Calculated properties

Calculations on Zn₂(CO₃)S (P2) with r²SCAN+rVV10 yield a density of 4.29 g/cm³, an energy above competing phases of 46 meV/atom and a cohesive energy of 4.63 eV/atom.
As measured, MgSiAs2 (I-42d) has a band gap of 1.83 eV. With r²SCAN+rVV10, we obtain for MgSiAs2 (P3m1) a theoretical band gap of 0.00 eV.
Calculations on BiCuTiO₄ (P2₁) with r²SCAN+rVV10 yield a density of 7.02 g/cm³, an energy above competing phases of 182 meV/atom and a cohesive energy of 5.18 eV/atom.
Calculations on La₂Co₁₅Ni₂ (R3̄m) with r²SCAN yield a shear modulus of 38 GPa and a Young's modulus of 104 GPa.
With r²SCAN+rVV10, we obtain for Ni₃GaP₃ (Cm) a formation energy of -0.36 eV/atom.
With r²SCAN+rVV10, we obtain for GeSi (Pmma) a shear modulus of 63 GPa and a Young's modulus of 151 GPa.
Calculations on double perovskite Ba₂YOsO₆ with r²SCAN yield a density of 7.36 g/cm³, an energy above competing phases of -99 meV/atom and a cohesive energy of 6.11 eV/atom.
Calculations on SrMn₃S₄ (P3₁21) with r²SCAN (remark: the magnetic order is undecided) yield a largest atomic moment of 4.15 μB, a magnetisation of 0.11 T and a lead of parallel spins over the best other order of -166.2 meV per magnetic atom.
Calculations on In₂MoO₆ (Pbcn) with r²SCAN yield a volume of 12.1 Å³/atom.
With r²SCAN+rVV10, we obtain for Mn₃Se₂S (R3̄m) a volume of 18.6 Å³/atom.
With r²SCAN, we obtain for CoTi₂WN₅ (Cmme) (remark: the magnetic order is undecided) a largest atomic moment of 1.83 μB, a magnetisation of 0.21 T, a size of the spin polarisation at Fermi level of 42 % and a lead of parallel spins over the best other order of 2 meV per magnetic atom.
Calculations on Fr2AgGaF6 (Fm-3m) with HSEsol yield a theoretical band gap of 4.66 eV.
With r²SCAN+rVV10, we obtain for Si2Bi2Se (P2/m) a density of 6.66 g/cm³, an energy above competing phases of 59 meV/atom, a cohesive energy of 3.59 eV/atom and a states at Fermi level of 0.08 per eV per atom.
With r²SCAN, we obtain for YI₂ (I4/mmm) a volume of 35.0 Å³/atom.
Calculations on CoGa₄Al (I4/mcm) with the RPA on formation and cohesion (on r²SCAN's orbitals) (remark: from ferromagnetic hcp Co) yield a formation energy by the RPA of -0.18 eV per atom.
Calculations on Ca₃MnAsF₅ (R3̄m) with r²SCAN+U yield a largest atomic moment of 3.92 μB, a magnetisation of 0.00 T and a lead of parallel spins over the best other order of -138 meV per magnetic atom.
Calculations on Cu₅O₄ (P1̄) with r²SCAN+U yield a formation energy of -0.69 eV/atom.
Calculations on AlB₃N₄ (P4̄3m) with r²SCAN yield a formation energy of -1.08 eV/atom.
Calculations on YCu₃O₆ (P3̄m1) with PET-MAD, harmonic, on a structure that the potential relaxed and DFT didn't yield a lowest optical phonon at Γ (negative if imaginary) by a learned potential of 45 cm⁻¹, a highest phonon at Γ without the LO shift by a learned potential of 653 cm⁻¹, a lowest phonon among the waves that double the cell (negative if imaginary) by a learned potential of -145 cm⁻¹, a most imaginary phonon (negative, or 0 if there is none) by a learned potential of -145 cm⁻¹ and a top of the phonon spectrum by a learned potential of 663 cm⁻¹.
Calculations on Ca₄Ga₅As (Pmc2₁) (ISPIN = 1) with r²SCAN yield a theoretical band gap of 0.00 eV.
With HSE06, we obtain for CsCe(CO₃)₂ (C2/c) a theoretical band gap of 4.48 eV.
With r²SCAN+rVV10, we obtain for Pb₃ZrO₅ (P2₁/c) a volume of 17.1 Å³/atom.
Calculations on the (210) surface of CuS2 (Pa-3) with r²SCAN+rVV10 yield a surface energy of 0.64 J/m2.
With r²SCAN, we obtain for Ir₂PdGe (Pmc2₁) a volume of 14.8 Å³/atom.